| Compound | Space group | Case | observed | Theory | Calculated Eg [eV] |
|---|---|---|---|---|---|
| Os₅B₆ | P6₃/mmc, No. 194 | - | - | DFT-r2SCAN | 0.00 |
| EuCu16Cd7Sn8Te24S8 | Cm | - | - | DFT-HSE06 | 0.70 |
| Li₃GeTeSe₂ | P2₁/c, No. 14 | - | - | r²SCAN+rVV10 | 1.52 |
| Li8Ge2TeSe7 | P21/m | - | - | DFT-HSE06 | 2.34 |
| NiTh₂S₄ | P2₁, No. 4 | - | - | DFT-HSE06 | 1.66 |
| MgSc2HfSe6 | R3 | - | - | DFT-r2SCAN | 1.51 |
| Cs₁₆Ag₇In₈GaCl₄₈ | Fm3̄m, No. 225 | - | - | HSEsol | 2.19 |
| Li₄BiInO₆ | P2/c, No. 13 | - | - | G0W0 with spin-orbit coupling | 2.72 |
| YInO3 | R-3 | - | YInO3 (P63cm): band gap = 3.8 eV (powder, diffuse reflectance edge) | HSE06+D3 | 4.79 |
| BaMg₂AlSb₃ | C2/m, No. 12 | - | - | DFT-HSE06 | 1.35 |
| TaPt | P4/nmm, No. 129 | - | TaPt (phase not stated): band gap = 0 eV (a metal, no gap) | DFT-r2SCAN | 0.00 |
| La₂Sn₂O₇ pyrochlore | - | - | band gap = 4.5 eV (pyrochlore) | DFT-r2SCAN | 3.52 |
| V₅S₉ | C2/m, No. 12 | - | - | DFT-HSE06 | 0.00 |
| In2V3Cl8 | C2/m | - | - | DFT-HSE06 | 3.14 |
| Cd₃TeS₂ | Fdd2, No. 43 | - | - | G0W0 with spin-orbit coupling | 1.82 |
| Ca₃SiO | R3̄m, No. 166 | - | Ca3SiO (Pnma): band gap = 0.87 eV (powder, diffuse reflectance) | DFT-HSE06 | 1.21 |
| Be₂Si₂SbAs₃ | Pmma, No. 51 | - | - | DFT-r2SCAN | 0.00 |
| As₆S₅ | P1, No. 1 | no spin | - | r²SCAN+rVV10 | 1.74 |
| Li₃ScCl₆ | P6₃/mcm, No. 193 | - | - | an optimally tuned hybrid | 6.92 |
| Ca2Gd4Al7Si3O23N | C2 | - | - | DFT-HSE06 | 4.41 |
| KY₂Au₄ | I4/mmm, No. 139 | - | - | DFT-r2SCAN | 0.00 |
| Ba₂ZnS₃ | Pnma, No. 62 | - | band gap = 3.18 eV (powder, optical absorption spectrum) | DFT-r2SCAN | 2.36 |
| Ca₃GeSe₂S₂ | Cmc2₁, No. 36 | - | - | G0W0 with spin-orbit coupling | 1.93 |
| SrSb(HTeO₆)(OH)F | P2₁/c, No. 14 | - | - | DFT-r2SCAN | 3.14 |
| CdF₂·H₂O | P2₁, No. 4 | - | - | r²SCAN+rVV10 | 4.25 |
| Ba3Y2H12 | P4/mbm | - | - | DFT-HSE06 | 3.21 |
| Tl₂TiO₃ | Cmc2₁, No. 36 | - | - | HSEsol | 2.67 |
| ordered Mg₀.₅Cd₀.₅Te | I4̄2d, No. 122 | - | - | an optimally tuned hybrid with spin-orbit coupling | 2.84 |
| La₃Y₂Pt₃ | P6₃/mcm, No. 193 | - | - | DFT-r2SCAN | 0.00 |
| LaMn₃(SeO₂F)(SeO₃)₇ | P1, No. 1 | - | - | DFT-HSE06 | 2.56 |
| RuSeS | Pmn2₁, No. 31 | - | - | DFT-HSE06 | 1.53 |
| Y₄Ta₁₂O₃₅S | Cm, No. 8 | - | - | r²SCANh | 3.53 |